AM05 run on CoB (#62) finished: lattice constant a = 5.062 Å, lattice constant b = 3.048 Å, lattice constant c = 3.882 Å [experimental value: a = 5.25, b = 3.042, c = 3.956 Å (powder X-ray diffraction, on the paper's own axes)]
HSE06+D3 run on CsCuZrS3 (Cmcm) finished: calculated band gap = 1.48 eV [experimental value: band gap 1.42 eV (diffuse reflectance)]
B3LYP run on demicheleite-(Br) (BiSBr) (Pnma) (remark: it relaxed far from the starting structure) finished: calculated band gap = 2.98 eV [experimental value: optical gap 1.96 eV (optical absorption)]
rev-vdW-DF2 run on Zr5Pb3 (#193) finished: lattice constant a = 8.604 Å, lattice constant c = 5.835 Å [experimental value: a = 8.529, c = 5.852 Å (diffraction)]
vdW-DF3-opt2 run on sellaite (MgF2) finished: lattice constant a = 4.649 Å, lattice constant c = 3.069 Å [experimental value: a = 4.64, c = 3.06 Å (rutile)]
PET-OMat (a learned potential that was trained on PBE), at its own relaxed structure and not DFT's run on MoSi2-type OsAl2 finished: formation energy = -0.57 eV per atom
r2SCANh run on xenotime YbPO4 (remark: in its own antiferromagnetic order) finished: net magnetic moment = 0.00 μB per atom
optB86b-vdW run on Ag7AsS6 (#198) finished: volume = 20.4 Å³ per atom [experimental value: volume 20.52 Å³/atom (diffraction)]